Simulation summary

With SevenNet-0 (machine-learned potential), we obtain for CsLuC2O6 (C2/c) (remark: without LO-TO splitting) a highest-frequency Γ mode without LO–TO splitting of 1510 cm⁻¹. With PBEsol, we obtain for tetragonal intermetallic SnAl₇ (P4/mmm, no. 123) (remark: without LO-TO splitting) a highest-frequency Γ mode without LO–TO splitting of 309 cm⁻¹. With PBEsol, we obtain for tetragonal BaTiO3 (P4mm) (+1% biaxial strain in the (001) plane) (remark: without LO-TO splitting) a highest-frequency Γ mode without LO–TO splitting of 509 cm⁻¹. Measurements on unstrained BaTiO3 (P4mm) find a highest zone-centre phonon of 515 cm⁻¹ (single crystal, Raman). With SevenNet-0 (machine-learned potential), we obtain for B1 indium mononitride (remark: without LO-TO splitting) a highest-frequency Γ mode without LO–TO splitting of 267 cm⁻¹. Experimentally, InN (F-43m) has a highest zone-centre phonon of 457 cm⁻¹ (film, Raman scattering). Calculations on hexagonal tantalum niobium nitride (Ta₂NbN₃) (P6₃/mmc, no. 194) with PET-OMat-S (machine-learned potential) (remark: without LO-TO splitting) yield a highest-frequency Γ mode without LO–TO splitting of 541 cm⁻¹. With PET-OMat-S (machine-learned potential), we obtain for orthorhombic intermetallic MnPtNi₂ (Pmmm, no. 47) (remark: without LO-TO splitting) a highest-frequency Γ mode without LO–TO splitting of 241 cm⁻¹. With PET-OMat-S (machine-learned potential), we obtain for trigonal tantalum ruthenium nitride (TaRu₃N₄) (P3̄m1, no. 164) (remark: without LO-TO splitting) a highest-frequency Γ mode without LO–TO splitting of 549 cm⁻¹. With r2SCAN, we obtain for wurtzite cadmium(II) selenide (P6₃mc, no. 186) (remark: without LO-TO splitting) a highest-frequency Γ mode without LO–TO splitting of 185 cm⁻¹. Calculations on ZnSnO2 (P4mm) with SevenNet-0+D3(BJ) (machine-learned potential) (remark: doubtful: it relaxed to a cell whose proportions differ from the given one's by over 8%; without LO-TO splitting) yield a highest-frequency Γ mode without LO–TO splitting of 472 cm⁻¹. Calculations on cubic tungsten(VI) sulfide (Pm3̄m, no. 221) with GFN1-xTB (tight binding) (remark: without LO-TO splitting) yield a highest-frequency Γ mode without LO–TO splitting of 425 cm⁻¹. With PET-OMAD-S (machine-learned potential), we obtain for AuCu2 (P-3m1) (-1% uniaxial strain along [0001]) (remark: without LO-TO splitting) a highest-frequency Γ mode without LO–TO splitting of 242 cm⁻¹. With LDA, we obtain for ScInN2 (P4/mmm) (-1% uniaxial strain along [110]) (remark: without LO-TO splitting) a highest-frequency Γ mode without LO–TO splitting of 522 cm⁻¹. With SevenNet-0 (machine-learned potential), we obtain for orthorhombic indium copper oxide (InCuO) (Aem2, no. 39) (remark: without LO-TO splitting) a highest-frequency Γ mode without LO–TO splitting of 674 cm⁻¹. With SevenNet-0 (machine-learned potential), we obtain for orthorhombic SnGe₂O₆ (C222, no. 21) (remark: without LO-TO splitting) a highest-frequency Γ mode without LO–TO splitting of 964 cm⁻¹. With GFN1-xTB (tight binding), we obtain for NiSi2 (Fm-3m) (-2.4% uniaxial strain along [001], other dimensions held) (remark: without LO-TO splitting) a highest-frequency Γ mode without LO–TO splitting of 235 cm⁻¹. With SevenNet-0+D3(BJ) (machine-learned potential), we obtain for Cu2InAlO4 (P-3m1) (remark: without LO-TO splitting) a highest-frequency Γ mode without LO–TO splitting of 758 cm⁻¹. With PBE+D3(BJ), we obtain for hexagonal gallium monosulfide (P6̄m2, no. 187) (constrained to the GaSe lattice) (remark: without LO-TO splitting) a highest-frequency Γ mode without LO–TO splitting of 332 cm⁻¹. When unstrained GaS (β, P63/mmc) is measured, the highest zone-centre phonon is 360.7 cm⁻¹ (298 K, A1g mode, Raman). Calculations on tetragonal Ga₂Al₂PAs₃ (P4̄m2, no. 115) (biaxial ε_∥ = +0.5%, (001) plane) with PBEsol (remark: without LO-TO splitting) yield a highest-frequency Γ mode without LO–TO splitting of 414 cm⁻¹. Calculations on Ba3Ti2SnO9 (P4/mmm) with SevenNet-l3i5 (machine-learned potential) (remark: without LO-TO splitting) yield a highest-frequency Γ mode without LO–TO splitting of 665 cm⁻¹. Calculations on B20 CoSi (P213) with PBEsol (remark: without LO-TO splitting) yield a highest-frequency Γ mode without LO–TO splitting of 440 cm⁻¹. In experiments on it, the highest zone-centre phonon is 423.4 cm⁻¹ (B20 cubic, single crystal, 40 K, inelastic neutron scattering). Calculations on t-zirconium(IV) oxide (biaxial ε_∥ = +3.6%, (001) plane) with SevenNet-l3i5 (machine-learned potential) (remark: without LO-TO splitting) yield a highest-frequency Γ mode without LO–TO splitting of 594 cm⁻¹. Experimentally, unstrained ZrO2 (tetragonal, P42/nmc) has a highest zone-centre phonon of 648 cm⁻¹ (powder, Raman spectroscopy). With PET-OMAD-S (machine-learned potential), we obtain for CsPbClBr2 (P4/mmm) (remark: without LO-TO splitting) a highest-frequency Γ mode without LO–TO splitting of 157 cm⁻¹. With GFN1-xTB (tight binding), we obtain for SnSi (Pmma) (remark: without LO-TO splitting) a highest-frequency Γ mode without LO–TO splitting of 461 cm⁻¹. Calculations on orthorhombic Ge₅Si (Imm2, no. 44) with LDA (remark: without LO-TO splitting) yield a highest-frequency Γ mode without LO–TO splitting of 396 cm⁻¹. Calculations on orthorhombic ordered TaSi₀.₅Ge₀.₅ (Pmm2, no. 25) (+1.5% [010] uniaxial strain) with PBEsol (remark: without LO-TO splitting) yield a highest-frequency Γ mode without LO–TO splitting of 362 cm⁻¹. With PBE, we obtain for trigonal copper tin fluoride (Cu₂SnF₆) (P3̄1m, no. 162) (remark: without LO-TO splitting) a highest-frequency Γ mode without LO–TO splitting of 363 cm⁻¹. With PET-OMat-S (machine-learned potential), we obtain for tetragonal potassium lithium tin nitride (KLiSnN₂) (P4̄m2, no. 115) (biaxial ε_∥ = +0.5%, (100) plane) (remark: without LO-TO splitting) a highest-frequency Γ mode without LO–TO splitting of 524 cm⁻¹. Calculations on inverse perovskite Sc₃InN with PBE (remark: without LO-TO splitting) yield a highest-frequency Γ mode without LO–TO splitting of 456 cm⁻¹. Calculations on Sc2Ge2Te5 (P-3m1) with r2SCAN+rVV10 (remark: without LO-TO splitting) yield a highest-frequency Γ mode without LO–TO splitting of 246 cm⁻¹. Calculations on hcp yttrium (P6₃/mmc, no. 194) (biaxial ε_∥ = +1.2%, (0001) plane) with r2SCAN (remark: without LO-TO splitting) yield a highest-frequency Γ mode without LO–TO splitting of 161 cm⁻¹. With PBEsol, we obtain for cubic ordered AlSb₀.₂₅As₀.₇₅ (P4̄3m, no. 215) ((001) biaxial strain, ε_∥ = +1.5%, ε_⊥ = 0) (remark: without LO-TO splitting) a highest-frequency Γ mode without LO–TO splitting of 372 cm⁻¹. With LDA, we obtain for B2 VRu (Pm-3m) (-1% biaxial strain in the (001) plane) (remark: doubtful; without LO-TO splitting) a highest-frequency Γ mode without LO–TO splitting of 102 cm⁻¹.